monoclinic Cd4S3Se (No. 12), -1.5% biaxial strain parallel to (001) by r²SCAN -> energy relative to the unstrained cell 4.661 meV/atom, mean in-plane stress, positive in tension -2.204 GPa
tetragonal CNNi2 (No. 123) by vdW-DF-C09 -> lowest optical phonon at the zone centre (negative if imaginary) -367.7 cm⁻¹
hexagonal Fe2SbTe (No. 187) by HSE06 -> magnetic moment 1.12 μB/atom
cubic AgCoMnSn (No. 216), under uniaxial strain of +0.8% in the [111] direction by SevenNet-l3i5 (machine-learned potential) -> energy relative to the unstrained cell 0.295 meV/atom, uniaxial stress, positive in tension 0.755 GPa
tetragonal GaN2Y (No. 115) by SevenNet-0 (machine-learned potential) -> volume 15.2 Å³/atom
cubic strontium stannate (No. 221), under uniaxial strain of -2% in the [111] direction by PET-OMat-S+D3(BJ) (machine-learned potential) -> energy relative to the unstrained cell 3.680 meV/atom, uniaxial stress, positive in tension -4.346 GPa
orthorhombic barium sulfate (No. 63) by LDA -> electron effective mass 0.49 m_e
HgBe4Te5 (I-4) by r²SCAN -> density 5.859 g/cm³, mean distance to the nearest neighbour 2.491 Å, lattice constant a 9.202 Å, lattice constant c 5.854 Å, mean distance from the Be site to its 4 nearest neighbours 2.467 Å
Hf3Cr2In3 (P63/mcm) by PBE -> lattice constant a 8.281 Å, lattice constant c 5.393 Å
VCrC (P21212) by PBE -> calculated gap between filled and empty bands at the mesh's k-points, which can be wider than the band gap (0 if under 0.1 eV) 0.00 eV
orthorhombic As3LaO9 (No. 20) by SevenNet-l3i5 (machine-learned potential) -> lowest optical phonon at the zone centre (negative if imaginary) 32.81 cm⁻¹
monoclinic N6Nb2TiZr3 (No. 6) by PBE -> formation energy -1.50 eV/atom
CdSTe4 (Pmn21) by PBEsol -> formation energy 0.08 eV/atom
tetragonal NbO4Si (No. 119) by LDA (remark: doubtful) -> formation energy -2.84 eV/atom
HfTiO4 (C2/m), +1.6% biaxial strain in the (001) plane by PBEsol (remark: doubtful) -> hole mass (harmonic mean over directions) 1.944 m_e, energy relative to the unstrained cell 5.541 meV/atom
chalcopyrite ZnSiP2 (I-42d) by optB88-vdW -> calculated band gap 1.39 eV [observed: band gap = 2.1 eV (chalcopyrite)]
TaW2 (I4/mmm) by PBEsol -> density of states within about 0.2 eV of the Fermi level 0.382 states/eV per atom, mean Fermi velocity 8.004 10⁵ m/s, Drude plasma energy (mean over directions) 6.922 eV, Drude plasma energy (in the basal plane) 7.085 eV, Drude plasma energy (along c) 6.583 eV, resistivity times mean free path, ρλ (mean over directions) 9.552 10⁻¹⁶ Ω m²
AgAu2Sb (R-3m), at 4.5 GPa by r²SCAN -> density of states within about 0.2 eV of the Fermi level 0.373 states/eV per atom
TaCo2 (Fd-3m) by PET-OMat-S (machine-learned potential) -> volume 12.6 Å³/atom [observed: volume = 12.59 Å³/atom (diffraction)]
TaSn2S6 (P-3m1) by PBE+D3(BJ) -> density 5.340 g/cm³, mean distance to the nearest neighbour 2.537 Å, lattice constant a 3.554 Å, lattice constant c 17.36 Å, mean distance from the Ta site to its 6 nearest neighbours 2.510 Å
orthorhombic AlGaN2 (No. 31) by PBE -> longest distance from Al to its first shell of neighbours 1.920 Å
orthorhombic Bi4CaMgMn2 (No. 25) by r²SCAN -> volume 27.4 Å³/atom
ψ-Au3In2 by LDA -> density of states within about 0.2 eV of the Fermi level 0.299 states/eV per atom
BiMnSbSe4, two-dimensional crystal by SCAN -> magnetic moment 0.71 μB/atom
MgAg2In (Fm-3m), on the lattice of LiAg2In by PBEsol -> mean distance to the nearest neighbour 2.817 Å, mean distance from the Mg site to its 8 nearest neighbours 2.817 Å
cubic C4SiTa3 (No. 215), under uniaxial strain of +1% in the [001] direction by PBEsol -> density of states within about 0.2 eV of the Fermi level 0.547 states/eV per atom, energy relative to the unstrained cell 0.616 meV/atom, uniaxial stress, positive in tension 1.553 GPa
trigonal Al2As2GaP (No. 156), under uniaxial strain of +0.75% in the [0001] direction by HSE06@PBE -> calculated smallest direct gap 2.000 eV
trigonal SSe3SnZr (No. 156), +1% biaxial strain parallel to (0001) by PBE+D3(BJ) -> volume 24.8 Å³/atom
tetragonal HfO4Zr (No. 115), +2% biaxial strain in (001), no Poisson relaxation by HSE06@PBE -> calculated band gap 5.96 eV
orthorhombic C2GeSi5 (No. 25), +0.5% biaxial strain parallel to (001) by LDA -> density of states within about 0.2 eV of the Fermi level 0.073 states/eV per atom
PbMoS2Se2 (Cm) by PBE (remark: doubtful: it includes the strain energy of another functional's geometry) -> formation energy -0.25 eV/atom
tetragonal CoPt3Si4 (No. 107) by revTPSS -> calculated band gap 0.00 eV